DFT results

According to PBE, 2H-AlCuO2 [#194] (remark: without LO-TO splitting) has a highest optical phonon frequency at Γ of 812 cm-1. In experiments on AlCuO2 (delafossite, R-3m), the highest zone-centre phonon is 767 cm⁻¹ (powder, Raman spectroscopy). At the SevenNet-0 (machine-learned potential) level, β′-NbRu (ε = +1% along [110], all other strain components zero) (remark: without LO-TO splitting) shows a highest optical phonon frequency at Γ of 36 cm-1. According to PET-OMat-S (machine-learned potential), Ca4SbNbS8 [#12] (remark: without LO-TO splitting) has a highest optical phonon frequency at Γ of 362 cm-1. At the PET-OMat-S (machine-learned potential) level, L21 Ni2MnGa (remark: without LO-TO splitting) shows a highest optical phonon frequency at Γ of 249 cm-1. At the PBE level, SnGeO4 [#65] (remark: without LO-TO splitting) shows a highest optical phonon frequency at Γ of 756 cm-1. At the PET-MAD-S 1.6 (machine-learned potential) level, marcasite-type ruthenium ditelluride (remark: without LO-TO splitting) shows a highest optical phonon frequency at Γ of 223 cm-1. As measured, RuTe2 (Pa-3) has a highest zone-centre phonon of 247 cm⁻¹ (single crystal, 80 K, far-infrared reflectance peak). At the MACE-MPA-0 (machine-learned potential) level, calcite-type gallium borate (remark: without LO-TO splitting) shows a highest optical phonon frequency at Γ of 1189 cm-1. According to MACE-MPA-0 (machine-learned potential), Sn2Ge3Pb3 [#156] (remark: without LO-TO splitting) has a highest optical phonon frequency at Γ of 198 cm-1.